r2SCAN meta-GGA gives monoclinic AgPtTeO₆ in C2/c, #15 a largest atomic moment of 0.37 μB and a magnetisation of 0.00 T. QSGW predicts that trigonal CaMg₂N₂ in P3̄m1, #164 has a least direct gap by QSGW of 4.47 eV. Experiment gives it a band gap of 3.25 eV (powder, optical reflectance). r2SCAN meta-GGA gives tetragonal HfSnSe in P4/nmm, #129 a net moment of 0.00 μB per atom. a thermal average over PBEsol's bands (fitted to HSE06's, with spin-orbit coupling) predicts that rhombohedral CdAlAsSe in R3m, #160 (carriers: holes) has a holes' conductivity mass on HSE06's bands of 0.504 mₑ. r2SCAN+U+rVV10 predicts that the (311) surface of MnRh2O4 in Fd-3m (remark: may be polar) has a surface energy of 1.98 J/m². r2SCAN+rVV10 predicts that trigonal LiPtSb₂ in P3̄m1, #164 has an energy of formation of -0.56 eV per atom. r2SCAN meta-GGA gives orthorhombic Hf₂ZnN in Cmcm, #63 (face: (0 1 0)) a share of the equilibrium shape on {010} of 15 %. DFT (PBEsol) gives hexagonal ThPdSi in P6₃mc, #186 a shear modulus of 49 GPa and a Young's modulus of 132 GPa. r2SCAN+rVV10 gives W5Mo3 in P4/mmm a net moment of 0.00 μB per atom. r2SCAN meta-GGA gives orthorhombic La₃InO₆ in Cmc2₁, #36 a shear modulus of 45 GPa and a Young's modulus of 121 GPa. r2SCAN meta-GGA predicts that a (010) slab of triclinic Ag₅Se₃ in P1̄, #2 has a surface energy of 0.27 J/m². r2SCAN meta-GGA predicts that a (221) slab of tetragonal V₈N in P4₂/mnm, #136 has a surface energy of 2.84 J/m². r2SCAN meta-GGA gives a (101̄) slab of monoclinic Sc₅HfN₆ in C2/m, #12 a surface energy of 1.46 J/m². r2SCAN meta-GGA gives monoclinic La₂₈Pd₁₁Pt in Cm, #8 an energy of formation of -0.56 eV per atom. r2SCAN meta-GGA predicts that orthorhombic Fe₂Co₃Si in Cmmm, #65 has a density of 7.86 g/cm³, an energy above competing phases of 43 meV/atom, a cohesive energy of 4.99 eV/atom and a states at Fermi level of 0.28 per eV per atom. r2SCAN meta-GGA predicts that Y4Al2O9 in P21/c (element: O) has a mean screening shift of O 1s of 2.07 eV. r2SCAN meta-GGA gives tetragonal ZrTa₂N in P4/nmm, #129 a bulk modulus of 216 GPa. HSE06 hybrid DFT predicts that orthorhombic GdO(NO₂) in Aem2, #39 has a calculated least direct gap of 4.25 eV and a calculated band gap with spin-orbit coupling of 4.03 eV. r2SCAN meta-GGA gives a (105) slab of tetragonal ZrBe₈Sn₇As₁₆ in I4̄, #82 a surface energy of 0.88 J/m². r2SCAN meta-GGA predicts that the (110) surface of TlF3 in Immm has an ionization potential of 9.69 eV. HSE06 hybrid DFT predicts that rhombohedral ZnAlAsS in R3m, #160 has a calculated band gap of 2.30 eV. r2SCAN+rVV10 predicts that a (112) slab of tetragonal LaSb in P4/mmm, #123 has a surface energy of 0.76 J/m². HSE06 hybrid DFT gives Ba3Ta4O12 in Im-3m a net moment of 0.00 μB per atom. the study of doping limits (r2SCAN, against HSE06's band edges) predicts that cubic RuSeS in P2₁3, #198 has a n-type doping limit below the conduction-band bottom of -1.341 eV and a p-type doping limit above the valence-band top of -0.29 eV.